First-principles data

rhombohedral LaYCr2O6 (No. 146) was studied in GGA-PBEsol (remark: doubtful), where its CBM effective mass equals 0.96 mₑ. cubic CeOSe (No. 216) was studied in GGA-PBEsol, where its cell volume per atom equals 20.1 Å³ per atom. orthorhombic ordered Mg0.5Zn0.5O (No. 25) was studied in GGA-PBE, where its Voigt–Reuss–Hill shear modulus equals 41.56 GPa and its E_VRH equals 111.4 GPa. Within HSE06@PBE, a two-dimensional (2D) nanosheet of ordered WTe1.5S0.5 (remark: doubtful) is found to have an ionisation energy of 4.70 eV. ScYAg6 (R-3m) was studied in SevenNet-l3i5 (machine-learned potential), where its enthalpy of formation equals -0.20 eV per atom. Within PBE+D3, rhombohedral GaBAsSb (No. 160) is found to have a hole effective mass (harmonic mean over directions) of 0.138 mₑ, a Voigt–Reuss–Hill shear modulus of 57.25 GPa, an E_VRH of 137.1 GPa, an elastic modulus C11 of 156.5 GPa and an elastic modulus C12 of 34.44 GPa. GeBiSbTe4 (I-4m2) was studied in GGA-PBEsol, where its cell volume per atom equals 31.8 Å³ per atom. Within r²SCAN, orthorhombic KNiPO4 (No. 33) is found to have a net magnetization of 0.00 μB/atom. Within optB88-vdW, orthorhombic BaTeF6 (No. 43) (uniaxially strained by -1% along [010]) is found to have a CBM effective mass of 3.50 mₑ. Within PBE+D3, trigonal SrCeO3 (No. 156) (under biaxial strain of +1.6% in the (0001) plane) is found to have an E(ε) − E(0) of 5.184 meV/atom and a mean in-plane stress σ_∥ (positive = tensile) of 3.384 GPa. Within GGA-PBE, orthorhombic ordered Ta0.5Nb0.5P (No. 44) (uniaxially strained by +1% along [100]) (remark: doubtful: the k-mesh, or the interpolation on it, may be too coarse) is found to have a lowest optical phonon frequency at Γ (imaginary shown as negative) of 155.9 cm^-1. hexagonal KMo2AgC2 (No. 187) (uniaxially strained by -0.75% along [0001]) was studied in SevenNet-l3i5 (machine-learned potential), where its E(ε) − E(0) equals 0.424 meV/atom and its uniaxial normal stress (compression negative) equals -1.115 GPa. cinnabar-type HgTe was studied in HSE06@PBE, where its calculated smallest valence-to-conduction band gap at the same k-point equals 1.145 eV. In experiments on HgTe (zincblende, F-43m), the band gap is 0.0 eV (298 K, zero-gap, direct). Within MACE-MPA-0 (machine-learned potential), CrMoN2 (P-6m2) (remark: not the ground state) is found to have a Voigt–Reuss–Hill shear modulus of 101.3 GPa, an E_VRH of 273.7 GPa, an elastic modulus C11 of 467.9 GPa, an elastic modulus C12 of 239.0 GPa, an elastic modulus C13 of 231.7 GPa and an elastic modulus C33 of 412.4 GPa. Within GGA-PBEsol, hexagonal close-packed Zr is found to have an elastic modulus C33 of 172.8 GPa, an elastic modulus C44 of 22.25 GPa, a Poisson's ratio (Voigt–Reuss–Hill average) of 0.357, a longitudinal acoustic velocity (polycrystalline average) of 4.564 km/s, a transverse wave speed c_T in a polycrystalline solid of 2.151 km/s and a Debye temperature derived from elastic moduli of 255.3 K. When it is measured, the C33 is 164.8 GPa (single crystal, ultrasonic), the C44 is 33.4 GPa (hexagonal, single crystal, 298 K), the Poisson's ratio is 0.33 (298 K, crystal bar), the longitudinal speed of sound is 4650 m/s (hexagonal, 298 K), the transverse speed of sound is 2.3 km/s and the Debye temperature is 291 K (α (hcp)). Within r2SCAN+D3(BJ), monoclinic Bi2STe2 (No. 8) is found to have a mass density of 7.275 g/cm³, an average nearest-neighbor distance ⟨d_NN⟩ of 2.812 Å, an a-axis length of 15.38 Å, a b-axis length of 4.178 Å, a c-axis lattice parameter of 10.04 Å and a conventional unit cell angle β of 93.14 °. As measured, Bi2STe2 (tetradymite, R-3m) has a density of 7.5 g/cm³ (natural mineral).